Simulation summary

Task: estimate the PBE+D3(BJ) result for a sheet of ScCl3 in R-3 (2 layers).
Answer: calculated band gap 3.81 eV

Q: What does optB88-vdW give for hexagonal LaRu₃SiSb in P6̄m2?
A: The calculated band gap is 0.00 eV.

Task: estimate the PBE result for rhombohedral NaCrSe₂ in R3̄m.
Answer: magnetic moment 0.75 μB/atom
Measurements on NaCrSe2 (R-3m) find a saturation moment per atom of 0.75 μB (single crystal, in a saturating field, 2 K, SQUID magnetometry).

Q: What does rev-vdW-DF2 give for a sheet of orthorhombic SnGeSe₂ in Pmc2₁ (1 layer) (remark: doubtful)?
A: The ionization potential is 4.89 eV.